With r2SCAN, we obtain for the random-alloy phase of Co0.5Mn0.5Sn2 (I4/mcm, #140) a volume of 20 Å³ per atom.
Calculations on tetragonal LaVO4 (I41/amd) with r2SCAN yield a volume of 15 Å³ per atom. Experimentally, LaVO4 (P21/c) has a volume of 13.90 Å³/atom (293 K, diffraction).
Calculations on monoclinic TiBa2OF6 (Cc, #9) with r2SCAN yield a volume of 15 Å³ per atom. As measured, it has a volume of 15.49 Å³/atom (diffraction).
Calculations on orthorhombic Te2SO7 (Pmn21, #31) with r2SCAN+rVV10 yield a volume of 14 Å³ per atom. Measurements on Te2SO7 (Pmn21) find a volume of 14.33 Å³/atom (diffraction).
Calculations on the random-alloy phase of LaSc0.375In0.625O3 (Pnma, #62) with r2SCAN yield a volume of 14 Å³ per atom.
With r2SCAN+rVV10, we obtain for monoclinic ZrAg2Te3 (P21/m, #11) a volume of 29 Å³ per atom.
With r2SCAN+rVV10, we obtain for MgGeS3 (P21/c) a volume of 24 Å³ per atom.
Calculations on the random-alloy phase of La0.767Pb0.233Te (Fm-3m, #225) with r2SCAN+rVV10 (remark: The cell didn't keep the structure that is given, since its atoms moved up to 1.5 Å from their sites, so its values are those of a distorted form) yield a volume of 35 Å³ per atom.